HSE06 gives WTaPd4 (space group P4/mmm) (remark: doubtful: it includes the strain energy of another functional's geometry) a formation energy from the elements of -0.22 eV atom⁻¹.
SCAN gives Ge6S3Se2Te (space group C2/m) (remark: doubtful: it includes the strain energy of another functional's geometry) a formation energy from the elements of -0.15 eV atom⁻¹.
r2SCAN+D4+SOC predicts that K2Ag2ThS4 (space group C2/m) has a formation energy from the elements of -1.42 eV atom⁻¹.
LDA predicts that Ag2SiSn (space group P4/mmm) has a formation energy from the elements of 0.23 eV atom⁻¹.
r2SCAN gives Cd3Te2Se (space group Cmc21) a formation energy from the elements of -0.63 eV atom⁻¹.
rev-vdW-DF2 predicts that Ba3SrN4Br2 (space group P1) (remark: doubtful: it includes the strain energy of another functional's geometry) has a formation energy from the elements of -1.34 eV atom⁻¹.
LDA predicts that Sc2ZrTiAg8 (space group I4/mmm) (remark: doubtful: it includes the strain energy of another functional's geometry) has a formation energy from the elements of -0.19 eV atom⁻¹.
SevenNet-l3i5 (machine-learned potential) predicts that Ag2CdGeS2Se2 (space group Fmm2) has a formation energy from the elements of -0.32 eV atom⁻¹.
MACE-MPA-0 (machine-learned potential) gives BaAlAs2O8 (space group P-3m1) a formation energy from the elements of -2.02 eV atom⁻¹.
In experiments on Sb2S3 (Pnma), the formation enthalpy is -36 kcal/mol (298 K). LDA predicts that Sb2S3 (space group P-1) (remark: doubtful: it includes the strain energy of another functional's geometry) has a formation energy from the elements of -0.26 eV atom⁻¹.
HSE06 gives CdCuGe2P4 (space group I-4) (remark: doubtful: it includes the strain energy of another functional's geometry) a formation energy from the elements of -0.05 eV atom⁻¹.
SOGGA gives Ti2Ta3WC3 (space group P3m1) a formation energy from the elements of -0.59 eV atom⁻¹.
revTPSS predicts that MgTeO4 (space group I-4) has a formation energy from the elements of -1.43 eV atom⁻¹.
r2SCAN predicts that MgPt5P (space group P4/mmm) has a formation energy from the elements of -0.64 eV atom⁻¹.
PBEsol gives Pd4Al3Ga (space group Im-3m) a formation energy from the elements of -0.82 eV atom⁻¹.
Experimentally, MgGeO3 (phase not stated) has a formation enthalpy of -1208.3 kJ/mol (298 K). rMS-RPBEl predicts that clinopyroxene MgGeO3 (remark: doubtful: it includes the strain energy of another functional's geometry) has a formation energy from the elements of -2.03 eV atom⁻¹.
LDA predicts that InGaS2 (space group C2) has a formation energy from the elements of -0.54 eV atom⁻¹.
LDA predicts that Be3Hg2ZnS6 (space group P3m1) has a formation energy from the elements of -0.71 eV atom⁻¹.
r2SCAN gives LaIr2B2N (space group I4/mmm) a formation energy from the elements of -1.05 eV atom⁻¹.
rVV10 predicts that Sb2N2TeSe (space group P-1) has a formation energy from the elements of 0.00 eV atom⁻¹.
r2SCAN gives Sc8Zr2ZnIn (space group I4/mmm) a formation energy from the elements of -0.14 eV atom⁻¹.
r2SCAN gives TiW (space group Pmm2) a formation energy from the elements of 0.06 eV atom⁻¹.
LDA predicts that InGaBAs3 (space group Imm2) has a formation energy from the elements of 0.04 eV atom⁻¹.
r2SCAN+D3(BJ) gives Cd5S3SeTe (space group Imm2) (remark: doubtful: it includes the strain energy of another functional's geometry) a formation energy from the elements of -0.74 eV atom⁻¹.
PBEsol predicts that Au3Pd2 (space group Immm) has a formation energy from the elements of -0.09 eV atom⁻¹.
mBEEF predicts that Hf2ZnN (space group R-3m) (remark: doubtful: it includes the strain energy of another functional's geometry) has a formation energy from the elements of -1.01 eV atom⁻¹.
When CsICl2 (R-3m) is measured, the formation enthalpy is -511 kJ/mol, or -1.324 eV/atom (powder, reaction calorimetry with aqueous silver nitrate). r2SCAN gives CsICl2 (space group P63/mmc) a formation energy from the elements of -1.33 eV atom⁻¹.
optB86b-vdW predicts that K2CaI3Br (space group Cm) (remark: doubtful: it includes the strain energy of another functional's geometry) has a formation energy from the elements of -1.94 eV atom⁻¹.
r2SCAN gives ScHf4 (space group I4/m) a formation energy from the elements of 0.09 eV atom⁻¹.
optB86b-vdW gives stannite Ag2ZnSnS4 (remark: doubtful: it includes the strain energy of another functional's geometry) a formation energy from the elements of -0.45 eV atom⁻¹.
HSE06 gives Zr6AlN (space group R-3) a formation energy from the elements of -0.58 eV atom⁻¹.
LDA predicts that Sn2S3Te (space group P3m1) (remark: doubtful: it includes the strain energy of another functional's geometry) has a formation energy from the elements of -0.32 eV atom⁻¹.